| compound | symmetry | theory | RPA equilibrium volume [Å³ per atom] | experiment |
|---|---|---|---|---|
| chalcopyrite As2CdSi | - | the RPA on the volume (on PBEsol's orbitals) | 24.04 | - |
| Fe2S3Se | Pc | the RPA on the volume (on PBEsol's orbitals) | 14.33 | - |
| Li3S4V | P-43m | the RPA on the volume (on PBEsol's orbitals) | 25.50 | - |
| BrCs5I4 | R-3m | the RPA on the volume (on PBEsol's orbitals) | 45.31 | - |
| Br2IRbTl2 | P-3m1 | the RPA on the volume (on PBEsol's orbitals) | 39.91 | - |
| Br3HgTl | Cmcm | the RPA on the volume (on PBEsol's orbitals) | 30.10 | - |
| grumiplucite (Bi2HgS4) | C2/m | the RPA on the volume (on PBEsol's orbitals) | 25.29 | volume = 25.32 Å³/atom (diffraction) |
| Fr2PdBr4 | I4/mmm | the RPA on the volume (on PBEsol's orbitals) | 43.11 | - |
| Mg4P2Te | Fd-3m | the RPA on the volume (on PBEsol's orbitals) | 24.45 | - |
| Ca2I2Se | R-3m | the RPA on the volume (on PBE's orbitals) | 34.29 | - |
| Na8Se3S | Pm-3m | the RPA on the volume (on PBEsol's orbitals) | 25.28 | - |
| In3Te6Tl | Cm | the RPA on the volume (on PBEsol's orbitals) | 40.79 | - |
| GeNaO5Sb | C2/c | the RPA on the volume (on PBEsol's orbitals) | 12.27 | volume = 12.40 Å³/atom (diffraction) |
| Ge2LiN3 | Cmc2_1 | the RPA on the volume (on PBEsol's orbitals) | 11.07 | - |
| Cs3Ba2SbBr4 | R-3m | the RPA on the volume (on PBEsol's orbitals) | 44.64 | - |
| Na2O6TeZn2 | C222_1 | the RPA on the volume (on PBEsol's orbitals) | 12.26 | - |
| Mg3PoSe2 | I-4m2 | the RPA on the volume (on PBEsol's orbitals) | 29.11 | - |
| FrRa2SbBr2 | P-3m1 | the RPA on the volume (on PBEsol's orbitals) | 46.49 | - |
| KNaO | P4/nmm | the RPA on the volume (on PBEsol's orbitals) | 16.50 | - |
| BiCaLi | Pnma | the RPA on the volume (on PBEsol's orbitals) | 25.60 | - |
| Li3InO3 | P-31c | the RPA on the volume (on PBEsol's orbitals) | 10.07 | Li3InO3 (P-3c1): volume = 9.91 Å³/atom (diffraction) |
| AuCs6SbTe | P-6 | the RPA on the volume (on PBEsol's orbitals) | 51.47 | - |
| ZnAl2S4 | Fd-3m | the RPA on the volume (on PBEsol's orbitals) | 17.96 | volume = 17.88 Å³/atom (diffraction) |
| CsIBr | I4/mmm | the RPA on the volume (on PBEsol's orbitals) | 48.23 | - |